Calculated properties

When Ba25 O32 Ra7 (#166) is calculated with r2SCAN meta-GGA, the donor level depth E_C − E_D (hydrogenic model) is 3.0 meV, the a_B* of a hydrogen-like donor is 36.0 angstrom and the total (electronic + ionic) dielectric constant ε_0 for screening of a point charge is 67.7.
When D011 nickel trialuminide is calculated with r2SCAN meta-GGA, the modulus of elasticity in shear is 74 GPa and the Young modulus is 185 GPa. Measurements on NiAl3 (Pnma) find a Young's modulus of 143 GPa.
When Er1 Ni1 Si1 (#62) is calculated with r2SCAN meta-GGA, the cell volume per atom is 16.4 A^3/atom.
We ran r²SCAN+rVV10 on the (311) surface of HoErReB6 (Pbam) and found that its work function φ is 3.90 eV.
We ran r²SCAN+U on Al1 Mo1 O3 (#148) and found that its magnetic moment is 0.00 μB per atom.
When In3 Ir9 K3 Sn8 (#166) is calculated with r²SCAN+rVV10 (remark: the magnetic order is undecided), the magnetic moment is 0.00 μB per atom.
We ran r²SCAN+U on Fe2TiO5 (ferric titanate) (#36) and found that its bulk modulus is 190 GPa.
When C1 Lu2 Y1 (#71) (no spin) is calculated with r²SCAN+D4, the mass per unit volume is 7.96 g/cm³ and the N(E_F) is 1.068 per eV per atom.
We ran r2SCAN meta-GGA on the (100) surface of beta-PbO (Pbcm) and found that its valence band maximum below the vacuum level is 4.94 eV.
When Cs2 Cu2 I6 Mg1 (#11) is calculated with r²SCAN+rVV10, the magnetic moment is 0.00 μB per atom.
We ran r²SCAN+rVV10 on Hf2 N1 Tl2 (#164) and found that its formation energy from the elements is -0.67 eV/atom.
When the (211) surface of Sc3Nb3Os8Sn2 (Pm-3m) is calculated with r²SCAN+rVV10, the surface energy γ is 2.97 J/m2.
When the (100) surface of Ca2 Ga3 Hf1 O14 Si2 Y1 (#5) (against: SiC) is calculated with r2SCAN meta-GGA, the IE (semilocal DFT) is 7.31 eV and the semilocal electron affinity χ = E_vac − E_C is 2.57 eV.
When Co3 Ge1 Sc2 (#194) is calculated with r2SCAN meta-GGA, the modulus of elasticity in shear is 71 GPa and the Young modulus is 181 GPa.
We ran r²SCAN+U on pyroxmangite (manganese metasilicate) (remark: the magnetic order is undecided) and found that its magnetic moment is 0.00 μB per atom.
When As1 Sb1 Se2 Te1 (#14) (start: r²SCAN) is calculated with G0W0@r²SCAN, the minimum over k of E_c(k) − E_v(k) in r2SCAN-based G0W0 is 1.41 eV and the energy of the minimum direct gap above E_g in r²SCAN-based G₀W₀ is 0.31 eV.
We ran r2SCAN meta-GGA on the dilute limit of Cu doping in B6 Fe1 V1 (#59) and found that its solution energy of Cu relative to its pure element is 1.54 eV, its ΔH_sol(Cu) at saturation is 1.54 eV, its Cu solute misfit volume ΔV is 1.0 Å³ and its excess of the dissolution enthalpy at saturation over its element-referenced value is 0.00 eV.
When the (001) surface of Ir22 Nb7 Zn7 (#12) is calculated with r2SCAN meta-GGA, the r2SCAN-calculated hydrogen adsorption energy ΔE_H is 0.10 eV.
When the (100) surface of W2O5 (C2/c) is calculated with r2SCAN meta-GGA, the work function φ is 5.76 eV.
When the (110) surface of NbInGa6Sb8 (F-43m) is calculated with r2SCAN meta-GGA, the E_ad (intact CH4, r2SCAN) is -0.09 eV.
When Cd(OH)Cl (cadmium hydroxychloride) (#164) is calculated with r2SCAN meta-GGA, the calculated VBM–CBM gap is 2.66 eV.
We ran RPBE on ordered Ta0.2Nb0.8C (#71) and found that its CO adsorption energy using the revised PBE functional of Hammer, Hansen and Nørskov is -0.73 eV.
We ran r²SCANh on B2 Hf1 Ni1 O6 (#148) (remark: the magnetic order is undecided) and found that its largest site-resolved magnetic moment is 1.73 μB, its saturation magnetization is 0.00 T and its energy change from FM to the most stable non-FM ordering is -1 meV per magnetic atom.
We ran band alignment (HSE06, as a correction to r²SCAN) on the (001) surface of La2Hf2O7 (P21) (against: InP) and found that its ΔE_c relative to InP (HSE06) is 3.41 eV, its HSE06 valence band offset (hole barrier) from InP is 1.11 eV and its lowest carrier injection barrier from InP calculated with the HSE06 hybrid functional is 1.11 eV.
We ran HSE06 hybrid DFT on FeAsO4 (P3121) and found that its largest site-resolved magnetic moment is 3.87 μB, its saturation magnetization is 0.00 T and its energy change from FM to the most stable non-FM ordering is -14 meV per magnetic atom. As measured, FeAsO4 (P21/c) has an ordered moment of 4.01 μB (for Fe, 4.2 K, time-of-flight neutron powder diffraction).
We ran r²SCAN+U+rVV10 on Cs1 K1 Mo3 O10 (#62) and found that its magnetic moment is 0.00 μB per atom.
When zinc-blende boron phosphide is calculated with evGW0 from r²SCAN, the evGW0 direct band gap is 4.61 eV. As measured, BP (F-43m) has a smallest direct gap of 4.25 eV (film, photo- and electroreflectance).
When Ag1 Sc1 Te2 (#122) is calculated with r²SCAN+rVV10, the magnetic moment is 0.00 μB per atom.
When the (021) surface of Ir1 La1 O3 (#62) is calculated with r2SCAN meta-GGA, the surface energy γ is 1.45 J/m2.
We ran r2SCAN meta-GGA on CuNO3 (copper(I) nitrate) (#167) and found that its magnetic moment is 0.00 μB per atom.
We ran r2SCAN meta-GGA on the (101) surface of Al1 Ge1 Pt14 (#123) and found that its surface energy γ is 1.56 J/m2.
When Li2 Mg1 O2 (#137) is calculated with r2SCAN meta-GGA, the magnetic moment is 0.00 μB per atom.